Simulation summary

Q: What does LDA give for Li2F [P-3m1]?
A: The electronic DOS in a window of about ±0.2 eV centered on the Fermi energy is 0.134 states/eV per atom.

Task: estimate the PBE result for Hg2SeTe [P3m1] (remark: doubtful).
Answer: formation energy from the elements -0.15 eV/atom

Q: What does r2SCAN give for Cs2RbMn2F7 [#139]?
A: The total magnetic moment per atom is 0.00 μB per atom.

Q: What does PBEsol give for HfZr2N3 [#139] (remark: without LO-TO splitting)?
A: The highest optical phonon frequency at Γ is 520 1/cm.

Q: What does LDA give for ordered CdSe0.5Te0.5 [#129] (initial structure: P4/nmm)?
A: The electronic DOS in a window of about ±0.2 eV centered on the Fermi energy is 0.382 states/eV per atom.

Task: estimate the PET-OMat-S (machine-learned potential) result for Cs2ScAgCl6 [#123].
Answer: c44 9.43 GPa

Task: estimate the HSE06@PBE result for Mg3ZnO4 [Pm-3m] (-1.5% uniaxial strain along [111]).
Answer: calculated energy gap 4.05 eV

Q: What does PBE give for Ag3CuIn8 [C222] (-1.6% uniaxial strain along [100]) (remark: doubtful)?
A: The E_strain is 0.649 meV per atom.

Task: estimate the PBE result for HfNbV2O8 [#3] (NSP calculation) (remark: doubtful).
Answer: electronic DOS in a window of about ±0.4 eV centered on the Fermi energy 0.784 states/eV per atom

Task: estimate the r²SCAN+rVV10 result for Pb2ZrTiO6 [#123].
Answer: cell volume per atom 13.3 Å³ per atom

Q: What does PET-OMat-S (machine-learned potential) give for Ni5Hg4Ga [#83]?
A: The cell volume per atom is 15.1 Å³ per atom.

Q: What does r2SCAN give for LuCo3P2 [#191] (in the HfCo3P2 lattice)?
A: The total magnetic moment per atom is 0.02 μB per atom.

Experiment gives ZrSiO4 (I41/amd) a highest zone-centre phonon of 1008 cm⁻¹ (zircon, tetragonal, Raman spectroscopy).
Task: estimate the r2SCAN result for zircon (ZrSiO4) (remark: without LO-TO splitting).
Answer: highest optical phonon frequency at Γ 1012 1/cm

Task: estimate the LDA result for CrNbO2S2 [#65].
Answer: total magnetic moment per atom 0.45 μB per atom

In the lab, GaPO4 (trigonal, P3121) shows a formation enthalpy of -1413 kJ/mol.
Task: estimate the PBE+D3(BJ)-ATM result for GaPO4 [#82].
Answer: formation energy from the elements -2.11 eV/atom

In experiments on AlF3 (R-3c), the volume is 10.92 Å³/atom (diffraction).
Task: estimate the r2SCAN result for α-AlF3 [R-3c].
Answer: cell volume per atom 10.7 Å³ per atom